DFT results

Crystal  Symmetry  System  measured  Theory  Result
CdMgZn<sub>3</sub>O<sub>5</sub>  P1, #1  +2.4% uniaxial strain parallel to [010]  -  DFT (r2SCAN)  total energy per atom referenced to zero strain 2.320 meV atom⁻¹; σ (uniaxial, tension positive) 2.515 GPa
hcp Gd  P63/mmc  -  saturation moment per atom 7.63 μB (low-temperature saturation magnetization)  HSE03  net magnetization 7.82 μ_B/atom